CoCr₆Cu in P6̄m2 by PBE -> magnetization M 0.11 μ_B/atom
C₂TaV in P4/mmm by SevenNet-l3i5 (machine-learned potential) -> bulk modulus B 318 GPa
TiSn2S3Se3 in P3m1 by SevenNet-l3i5+D3(BJ) (machine-learned potential) -> bulk modulus B 37 GPa
SiO2 in C2/c by PBEsol -> lattice parameter a 8.886 angstrom, b lattice parameter 4.954 angstrom, cell length c 8.888 angstrom, ρ 2.201 g/cc, average nearest-neighbor distance 1.615 angstrom, β angle of the conventional unit cell 112.1 ° [measured: SiO2 (hexagonal quartz-like): density 2.65 g/cm³]
AsBrCaMg in Pmm2 by PET-OMat-S (machine-learned potential) -> formation energy from the elements -1.08 eV atom⁻¹
AlGaN₂ in P4/mmm, same cell size and shape as ScGaN₂ by HSEsol -> theoretical electronic band gap 1.20 eV
Mo₄SSe₇ in P3m1, -2.4% equibiaxial strain in (0001) by PBE+D3(BJ) -> lattice parameter a 3.183 angstrom, cell length c 25.54 angstrom, ρ 7.178 g/cc, average nearest-neighbor distance 2.493 angstrom, distance from selenium to the closest atom in its first coordination shell 2.510 angstrom, distance from Se to its farthest first-shell neighbor 2.519 angstrom
MoO₆W, free-standing 2D crystal by PBEsol -> theoretical minimum direct band gap 2.119 eV
Hf₂N₅TiZr₂ in Immm, -1% equibiaxial strain in (010) by PBEsol -> near-Fermi-level density of states (DOS, window half-width ≈ 0.2 eV) 0.320 states/eV per atom, E(ε) − E(0) 4.864 meV per atom, ⟨σ∥⟩ (tension positive) -6.921 GPa
MoReSe₄, free-standing 2D crystal, in-plane εxx = εyy = +3% by PBEsol -> average nearest-neighbor distance 2.507 angstrom, thickness excluding van der Waals radii 3.461 angstrom, distance from selenium to the closest atom in its first coordination shell 2.487 angstrom, distance from Se to its farthest first-shell neighbor 2.596 angstrom
B₄N₇Sc₃ in Cm, P = 2 GPa by rVV10 -> reciprocal of the direction-averaged inverse hole effective mass 0.946 m0
Fe₂Si₂Zr in I4/mmm, -2.4% equibiaxial strain in (001) by PBE -> near-Fermi-level density of states (DOS, window half-width ≈ 0.2 eV) 0.969 states/eV per atom, E(ε) − E(0) 13.19 meV per atom, ⟨σ∥⟩ (tension positive) -6.308 GPa
Cr₄P₂Tb in Pnnm by PBE -> V/N 13.6 A^3/atom
Br₂CuF₂Sc in P4mm by BLYP -> near-Fermi-level density of states (DOS, window half-width ≈ 0.2 eV) 0.123 states/eV per atom
GaSc3N4 in P-43m by HSE06 -> theoretical electronic band gap 3.23 eV
Ag₅Br₂N in R3̄m, same cell size and shape as Ag₅NI₂ by PBEsol -> theoretical electronic band gap 0.00 eV
O₆Pb₂ScTa in Pmm2 by LDA (remark: doubtful: it includes the strain energy of another functional's geometry) -> formation energy from the elements -2.75 eV atom⁻¹
HfZr2NbO8 in Pmm2, +3.6% biaxial strain in the (001) plane by PBE -> distance from O to its farthest first-shell neighbor 2.111 angstrom, ε⊥ (normal to the (001) plane) -1.309 %
BaAg2GeS4 in I-42m, +3% biaxial strain in the (001) plane by HSE06@PBE -> theoretical electronic band gap 1.33 eV [measured: unstrained BaAg2GeS4 (tetragonal, I-42m): band gap 2.02 eV]
O₉Pb₃Ti₂Zr in Pmm2, -0.75% [100] uniaxial strain by PBEsol -> theoretical minimum direct band gap 2.260 eV
BaF₄Pd in I4/mcm, -2.25% equibiaxial strain in (110) by HSE06@PBE -> theoretical minimum direct band gap 3.433 eV
CoO₂, free-standing 2D crystal, ΔL/L0 = +3.2% along the in-plane direction orthogonal to a shortest lattice vector, other dimensions clamped by PBEsol -> near-Fermi-level density of states (DOS, window half-width ≈ 0.2 eV) 0.735 states/eV per atom, spin polarization near the Fermi level -72.94 %, largest single-site spin moment (m_max) 0.758 μB, E(ε) − E(0) 9.168 meV per atom, uniaxial membrane stress (negative in compression) 4.240 N/m
HfO₈Si₃ in C2 by PBEsol (remark: doubtful) -> reciprocal of the direction-averaged inverse hole effective mass 2.117 m0
C₂HfZr in Imma by PET-OMat-S (machine-learned potential) -> V/N 12.8 A^3/atom
BN in P6̄m2 by HSE06 -> theoretical electronic band gap 5.70 eV [measured: optical gap 6.04 eV (deep-UV cryogenic micro-photoluminescence of the exciton)]
Ba₂O₆SeTe in Pm by SevenNet-l3i5 (machine-learned potential) -> Hill-averaged shear modulus GH 18.67 GPa, Hill-averaged Young's modulus 48.11 GPa, Poisson's ratio (Voigt–Reuss–Hill average) 0.289, speed of sound (longitudinal, polycrystalline) 3.530 km s⁻¹, polycrystalline shear wave velocity 1.924 km s⁻¹, Debye characteristic temperature from elastic data 239.4 K
KLiN₂Sn in P4̄m2, -1% equibiaxial strain in (100) by PBEsol (remark: doubtful) -> reciprocal of the direction-averaged inverse hole effective mass 1.854 m0
Ruddlesden-Popper Ba₂S₄Zr, +1% equibiaxial strain in (001) by PET-OMAD-S (machine-learned potential) -> E(ε) − E(0) 2.131 meV per atom, ⟨σ∥⟩ (tension positive) 1.228 GPa
α-GeTe, -2.4% (0001) biaxial strain, out-of-plane dimension fixed by LDA (remark: doubtful: the gap is so narrow that the bands may be crossed or inverted) -> theoretical electronic band gap 0.03 eV [measured: unstrained GeTe (R3m): optical gap 0.5 eV]
SSeSn, free-standing 2D crystal, uniaxial strain εyy = +0.75%, y in-plane and ⊥ shortest lattice vector by vdW-DF2 -> theoretical minimum direct band gap 0.998 eV
CdO₂Sn in Cm, Cm ordered phase, 100% dissimilar pairs by revPBE+D3(BJ) (remark: doubtful: it includes the strain energy of another functional's geometry) -> formation energy from the elements -1.14 eV atom⁻¹
GaInSe₂ in P6̄m2 by PBE+D3 -> minimum optical phonon frequency ω_min at the Γ point (imaginary modes negative) -41.58 cm⁻¹